B1 yttrium mononitride, under biaxial strain of -1.5% in the (111) plane by DFT (LDA) -> mean atomic volume 13.7 Å3/atom [lab value: unstrained YN (Fm-3m): volume 14.65 Å³/atom (diffraction)]
tetragonal LiTaPt2 (space group #123) by DFT-PBEsol -> mean atomic volume 14.2 Å3/atom
tetragonal BaCo6As2 (space group #123) by BLYP (remark: doubtful) -> mean atomic volume 16.9 Å3/atom
orthorhombic Ga5Al3Bi8 (space group #38) by PET-OMAD-S (machine-learned potential) -> mean atomic volume 31.8 Å3/atom
Sc6Ru3Ir2 (space group Immm) by SevenNet-l3i5 (machine-learned potential) -> mean atomic volume 18.5 Å3/atom
Cu3AgNb4O12 (space group P1), at 7.5 GPa by PET-OMat-S (machine-learned potential) -> mean atomic volume 11.3 Å3/atom
orthorhombic Fe3Co3Pt2 (space group #25) by MACE-MPA-0 (machine-learned potential) -> mean atomic volume 12.7 Å3/atom
Nb2SC MAX phase by MS2 -> mean atomic volume 13.6 Å3/atom
triclinic C18H10Cl2O2S2 (space group #2), P = 8 GPa by r²SCAN+D4 -> mean atomic volume 8.7 Å3/atom [lab value: C18H10Cl2O2S2 (P-1) at ambient pressure: volume 11.20 Å³/atom (130 K, diffraction)]
AlB2 (space group P6/mmm), +2% uniaxial strain along [11-20] by DFT-r2SCAN -> mean atomic volume 8.6 Å3/atom
orthorhombic NiAu2 (space group #65) by EAM (force field) (remark: doubtful: it relaxed to a cell whose proportions differ from the given one's by over 8%) -> mean atomic volume 15.1 Å3/atom
monoclinic Ba2Bi2O5 (space group #14), +0.75% uniaxial strain parallel to [010] by SevenNet-0+D3(BJ) (machine-learned potential) -> mean atomic volume 18.8 Å3/atom
rhombohedral BaGa2PbO6 (space group #148) by N12 -> mean atomic volume 15.4 Å3/atom
cubic vacancy-ordered double perovskite rubidium hexaiodotellurate(IV) by PET-OMAD-S (machine-learned potential) -> mean atomic volume 42.0 Å3/atom
Pb3Ge7 (space group I-4m2) by DFT-r2SCAN -> mean atomic volume 28.0 Å3/atom
cubic Mn2CoIn (space group #216), under biaxial strain of +3.6% in the (001) plane by GAM (remark: doubtful) -> mean atomic volume 16.2 Å3/atom